Computed values

| crystal | symmetry | case | method | remark | result | experimental value |
|---|---|---|---|---|---|---|
| orthorhombic GdScS3 | #62 | - | GGA-PBE | - | energy of formation -2.01 eV per atom | - |
| L12-ordered Mn3Ir | - | - | PBE+D3 | - | net moment 0.33 μB per atom | - |
| cubic HfRh | #221 | - | OFR2 | - | spin moment of Rh 0.00 μB | - |
| EuCd2P2 | P-3m1 | - | HSEsol | - | spin moment of Eu 6.89 μB | - |
| α-tellurium dioxide | - | - | r2SCAN+rVV10 | - | static permittivity 21.9 | static permittivity 23.44 (single crystal) |
| monoclinic Na2CdGe2S6 | #9 | - | HSE | - | energy of formation -0.77 eV per atom | - |
| rhombohedral BiSbTeSe2 | #160 | r2SCAN+rVV10 optimized structure | r2SCAN+rVV10 with independent particles and HSE06's gap, where absorption reaches 1 per μm | - | theoretical optical gap 0.92 eV | BiSbTeSe2 (tetradymite solid solution, R-3m): band gap 0.3 eV (77 K, scanning tunneling spectroscopy) |
| trigonal rubidium hexafluorozirconate (Rb2ZrF6) | #164 | - | r2SCANh | without LO-TO splitting | top optical phonon 585 cm⁻¹ | - |